DFT results

GGA-PBE gives SiSb (Fm-3m) a computed band gap of 0.00 eV.
GGA-PBEsol predicts that tetragonal hafnium zirconate (No. 115) (+3.6% shear strain between [001] and [110]) (remark: doubtful) has a static dielectric constant of 48.8. In the lab, Hf0.5Zr0.5O2 (alloy, Pca21) shows a static permittivity of 36 (10 nm film, 1 kHz, zero bias, oxygen-rich (10 s ozone dose), ferroelectric, small-signal capacitance).
HSE03 predicts that rhombohedral ScY$_{2}$AlO$_{6}$ (No. 146) (on the lattice of ScIn2AlO6) has a computed band gap of 6.15 eV.
PBE+D3(BJ) predicts that t-tellurium (-3% biaxial strain in the (0001) plane) has a lattice constant a of 4.168 Å, a lattice constant c of 6.098 Å, a density of 6.930 g/cm³, a mean distance to the nearest neighbour of 2.950 Å, a shortest distance from Te to its first shell of neighbours of 2.950 Å and a longest distance from Te to its first shell of neighbours of 2.950 Å. When unstrained Te (hex, P3121) is measured, a = 4.45 Å. When unstrained Te (hexagonal-rhombohedral, P3121) is measured, the density is 6.24 g/cm³ (293 K).
PET-OMat-S (machine-learned potential) gives tetragonal strontium magnesium molybdenum oxide (No. 87) (+1.2% uniaxial strain along [100]) an energy relative to the unstrained cell of 1.015 meV/atom and a uniaxial stress, positive in tension of 2.141 GPa.
GGA-PBEsol gives α-quartz GeO2 (P3221) a density of 4.245 g/cm³, a mean distance to the nearest neighbour of 1.769 Å, a lattice constant a of 4.980 Å, a lattice constant c of 5.716 Å and a mean distance from the Ge site to its 4 nearest neighbours of 1.772 Å. In the lab, it shows a density of 4.2797 g/cm³ (quartz form, X-ray) and a = 4.972, c = 5.648 Å (quartz type).
PW91 gives TiZrO4 (I41/a) a volume of 11.0 Å³/atom.
GGA-PBE gives cubic YFeNi$_{4}$Se$_{8}$ (No. 216) (at 6 GPa) a density of states within about 0.4 eV of the Fermi level of 0.649 states/eV per atom, a spin polarisation near the Fermi level of -21.43 % and a largest spin moment on one atom of 2.594 μB.
DFT-LDA predicts that an isolated sheet of zirconium(IV) molybdate (+1% biaxial strain in its plane) has an ionization potential of 8.89 eV.
GGA-PBEsol gives orthorhombic GaAl$_{2}$N$_{3}$ (No. 71) a lattice constant a of 2.905 Å, a lattice constant b of 4.107 Å, a lattice constant c of 8.719 Å, a density of 5.290 g/cm³ and a mean distance to the nearest neighbour of 2.030 Å.
GGA-PBE predicts that orthorhombic WAg (No. 65) has a volume of 16.7 Å³/atom.
GGA-PBEsol predicts that monoclinic InAlO$_{3}$ (No. 12) (+4.5% uniaxial strain along [001]) has an energy relative to the unstrained cell of 14.77 meV/atom and a uniaxial stress, positive in tension of 9.101 GPa.
DFT-LDA gives MgZnO2 (P3m1) (remark: doubtful: it includes the strain energy of another functional's geometry) an energy relative to the P4mm structure of 14.06 meV/atom.
PET-OMat-S (machine-learned potential) gives cubic indium mononitride (No. 216) a volume of 16.1 Å³/atom. Experimentally, InN (P63mc) has a volume of 15.39 Å³/atom (diffraction).
MACE-MPA-0 (machine-learned potential) gives tetragonal TaRu (No. 123) (+2% biaxial strain in the (001) plane) an energy relative to the unstrained cell of 11.54 meV/atom and a mean in-plane stress, positive in tension of 4.950 GPa.
r2SCAN meta-GGA gives tetragonal PbTi$_{2}$SnO$_{6}$ (No. 99) a lattice constant a of 5.414 Å, a lattice constant c of 4.537 Å, a density of 6.464 g/cm³, a mean distance to the nearest neighbour of 1.970 Å, a shortest distance from Ti to its first shell of neighbours of 1.734 Å and a longest distance from Ti to its first shell of neighbours of 1.734 Å.